PET-OMAD-S+D3(BJ) (machine-learned potential) run on monoclinic Al2S3 [#9] finished: volume = 20.1 Å³/atom
vdW-DF-cx run on orthorhombic Hf3N2O3 [#63], uniaxially strained by -0.75% along [100] finished: mean electron effective mass = 0.86 m_e
PBE+D3(BJ) run on zincblende CdTe finished: computed smallest direct gap = 0.579 eV; vs measured: band gap 1.56 eV (0 K)
DFT-PBEsol run on orthorhombic HgCd3STe3 [#25] finished: density = 6.239 g/cm³, mean distance to the nearest neighbour = 2.671 Å, lattice constant a = 4.485 Å, lattice constant b = 8.996 Å, lattice constant c = 6.285 Å, mean distance from the Cd site to its 4 nearest neighbours = 2.755 Å
DFT-PBE run on orthorhombic Zr3S4 [#65], biaxial ε_∥ = -1.5%, (100) plane finished: density of states within about 0.2 eV of the Fermi level = 0.486 states/eV per atom, mean in-plane stress, positive in tension = -2.519 GPa
DFT-r2SCAN run on orthorhombic W2Ta3C5 [#71], +1% equibiaxial strain in (001), other strain components zero finished: density of states within about 0.2 eV of the Fermi level = 0.396 states/eV per atom
DFT-PBEsol run on cubic Laves phase Al2Y finished: lowest optical phonon at the zone centre (negative if imaginary) = 159.8 cm⁻¹
PET-OMAD-S (machine-learned potential) run on tetragonal Ti2CaPbO6 [#123] finished: volume = 11.7 Å³/atom
DFT-HSE06 run on Ba2Zn3As2O2 [I4/mmm] finished: computed band gap = 1.04 eV
DFT-PBEsol run on GaSe, sheet, +0.8% uniaxial strain along a shortest lattice vector (remark: without LO-TO splitting) finished: highest zone-center phonon frequency = 311 cm-1
DFT-r2SCAN run on hexagonal WN [#186], +3% equibiaxial strain in (0001), other strain components zero finished: computed band gap = 0.00 eV
DFT-PBEsol run on tetragonal ordered AlP0.75As0.25 [#121] finished: elastic constant C13 = 63.30 GPa, elastic constant C33 = 122.5 GPa, elastic constant C44 = 57.45 GPa, Poisson's ratio (Hill average) = 0.275, Vickers hardness (empirical estimate) = 6.657 GPa, longitudinal speed of sound in a polycrystal = 7.222 km/s
DFT-PBEsol run on monoclinic LaMg4NaAs4 [#10] finished: mean distance from the As site to its 7 nearest neighbours = 2.857 Å
DFT-PBE run on monoclinic Al8C3Si3 [#8] finished: formation energy = 0.15 eV/atom
DFT-HSE06 run on CdCl2-type NiCl2, biaxial ε_∥ = +1%, (0001) plane finished: largest spin moment on one atom = 1.640 μB; vs measured: unstrained NiCl2 (R-3m): ordered moment 2.11 μB (for Ni)
DFT-r2SCAN run on RbGe2AsBr2 [P-6m2] (remark: doubtful: the gap is so narrow that the bands may be crossed or inverted) finished: computed smallest direct gap = 0.056 eV